Simulation summary

Experimentally, ThC (Fm-3m) has a = 5.34 Å (fcc). According to HSE06+D3, rock-salt ThC has a lattice constant a of 5.293 Å. Experimentally, Rb2CuVS4 (Fddd) has a = 5.448, b = 13.31, c = 23.431 Å (293 K, diffraction, on the paper's own axes). According to r2SCAN+rVV10, Rb2CuVS4 [Fddd] has a lattice constant a of 5.405 Å, a lattice constant b of 13.221 Å and a lattice constant c of 23.186 Å. As measured, MgS (Fm-3m) has a bulk modulus of 78.9 GPa (powder, high-pressure equation of state). According to DFT-r2SCAN, B1 MgS has a bulk modulus of 81 GPa. Measurements on ZrGeO4 (I41/a) find a bulk modulus of 238 GPa (high-pressure angle-dispersive powder X-ray diffraction). According to revTPSS, scheelite ZrGeO₄ has a bulk modulus of 221 GPa. According to HSEsol, (NH₄)₆Sb₄(SO₄)₃F₁₂ [P3] has an electronic permittivity of 2.45. Experimentally, ThN (Fm-3m) has a cohesive energy of 1426 kJ/mol (heats of formation). At the DFT-r2SCAN level, NaCl-type ThN shows a cohesive energy of 7.09 eV per atom. According to HSE06+D3, lacunar spinel GaMo₄S₈ [F4̄3m] has a spin moment of Mo of 0.17 μB. Measurements on RuO2 (P42/mnm) find a = 4.51, c = 3.11 Å (tetragonal). At the rev-vdW-DF2 level, rutile-type RuO₂ shows a lattice constant a of 4.493 Å and a lattice constant c of 3.118 Å. As measured, YF3 (Pnma) has a formation enthalpy of -1718.8 kJ/mol (298 K). At the BLYP level, orthorhombic YF3 [Pnma] shows a formation energy of -4.26 eV per atom. In experiments on FePt3 (disordered fcc, Fm-3m), the saturation moment per atom is 1 μB (disordered by cold working, low temperature). According to r2SCAN+D3, L12 FePt₃ (remark: in its own antiferromagnetic order) has a magnetic moment of 0.00 μB per atom. At the DFT (LDA) level, MgNi3C [Pm-3m] shows a formation energy of -0.19 eV per atom. At the DFT-HSE06 level, C15 LaRh₂ [Fd3̄m] shows a formation energy of -0.82 eV per atom. In experiments on TiF3 (R-3c), the cohesive energy is 5.36 eV per atom (heats of formation). According to r2SCAN+rVV10, rhombohedral TiF₃ has a cohesive energy of 5.56 eV per atom. In the lab, LuIr (Pm-3m) shows a formation enthalpy of -171 kJ/mol (298 K, high temperature calorimetry). At the rVV10 level, B2 LuIr [Pm3̄m] shows a formation energy of -0.94 eV per atom. According to PET-MAD, harmonic, on a structure that the potential relaxed and DFT didn't, rock-salt LaS [Fm3̄m] (remark: without LO-TO splitting) has a highest zone-center phonon of 236 cm⁻¹. According to DFT-PBE, rock-salt EuS has a spin moment of Eu of 6.70 μB.